DFT results

With PET-OMat-S (machine-learned potential), we obtain for Ni2GaSb [Pmn21] a bulk modulus of 98 GPa. Calculations on HfTa2NbC4 [C2/m] with PET-OMat-S (machine-learned potential) yield a bulk modulus of 284 GPa. With MACE-MPA-0 (machine-learned potential), we obtain for ZnHfO3 [R3c] (remark: doubtful) a bulk modulus of 187 GPa. With GGA-PBEsol, we obtain for GaVC2 [P3m1] a bulk modulus of 143 GPa. Calculations on AlGaP2 [P-4m2] with GGA-PBEsol (remark: doubtful) yield a bulk modulus of 86 GPa. With GGA-PBEsol, we obtain for NiRhCuAl [Pmm2] a bulk modulus of 195 GPa. With PET-OMat-S (machine-learned potential), we obtain for CoAg [P63/mmc] a bulk modulus of 127 GPa. Calculations on Ga2SSe [P-6m2] with r2SCAN+D3(BJ) yield a bulk modulus of 33 GPa. Calculations on YSc2AlN4 [P2/m] with GGA-PBE yield a bulk modulus of 187 GPa. With MACE-MPA-0+D3(BJ) (machine-learned potential), we obtain for Hf2ZrTi2S10 [C2] a bulk modulus of 44 GPa. With SevenNet-l3i5 (machine-learned potential), we obtain for WCrSi4 [C2/m] a bulk modulus of 209 GPa. With GGA-PBEsol, we obtain for In2GaAlSb4 [Pmm2] a bulk modulus of 44 GPa. Calculations on TaC [F-43m] with GGA-PBEsol yield a bulk modulus of 238 GPa. As measured, TaC (Fm-3m) has a bulk modulus of 344 GPa (room-temperature experiment of Brown et al. 1966). With rigid-ion Morse (force field), we obtain for Mg4Ti2SiGeO12 [R3] a bulk modulus of 177 GPa. Calculations on RhNi2Al3 [C2/m] with MACE-MPA-0 (machine-learned potential) yield a bulk modulus of 177 GPa. With MACE-MPA-0 (machine-learned potential), we obtain for Fe2PtNi9 [Cmmm] a bulk modulus of 211 GPa. Calculations on Zn5S2Se2Te [I-4m2] with GGA-PBE yield a bulk modulus of 59 GPa. With DFT-LDA, we obtain for Sn3PbSSe2Te [Pmmm] a bulk modulus of 58 GPa. Calculations on In5As4Sb [Cm] with PET-MAD-S 1.6+D3(BJ) (machine-learned potential) yield a bulk modulus of 54 GPa. Calculations on FeNi2 [I4/mmm] with PET-OMat-S (machine-learned potential) yield a bulk modulus of 164 GPa. Calculations on zinc-blende GaN [F-43m] with SevenNet-l3i5 (machine-learned potential) yield a bulk modulus of 175 GPa. As measured, GaN (wurtzite, P63mc) has a bulk modulus of 195 GPa. With SevenNet-l3i5 (machine-learned potential), we obtain for Zr2TaSi9C12 [P31m] a bulk modulus of 187 GPa. Calculations on Pt6NiIrSi8 [Cm] with PET-OMat-S (machine-learned potential) yield a bulk modulus of 180 GPa. Calculations on Li2CoTiO4 [C2/m] with rigid-ion Morse (force field) yield a bulk modulus of 121 GPa. Calculations on WMoS2Se2 [Pm] with PBE+D3(BJ) yield a bulk modulus of 59 GPa. Calculations on CdMg2ZnO4 [Pm] with GGA-PBEsol yield a bulk modulus of 121 GPa. With EAM (force field), we obtain for Mo3WPt6Au6 [I4mm] a bulk modulus of 173 GPa. With GGA-PBE, we obtain for TiCoNiSi6 [P3m1] a bulk modulus of 143 GPa. With GGA-PBEsol, we obtain for spinel dizinc stannate [Fd-3m] a bulk modulus of 167 GPa. As measured, it has a bulk modulus of 150 GPa (inverse cubic spinel, 300 K, high-pressure synchrotron powder XRD). With PET-OMat-S+D3(BJ) (machine-learned potential), we obtain for Sn3S4Se2 [Cm] a bulk modulus of 36 GPa. Calculations on SnGeTe2 [P4/mmm] with GGA-PBE yield a bulk modulus of 45 GPa. Calculations on Sr4Al3InSn4 [P3m1] with PET-MAD-S 1.6 (machine-learned potential) yield a bulk modulus of 40 GPa.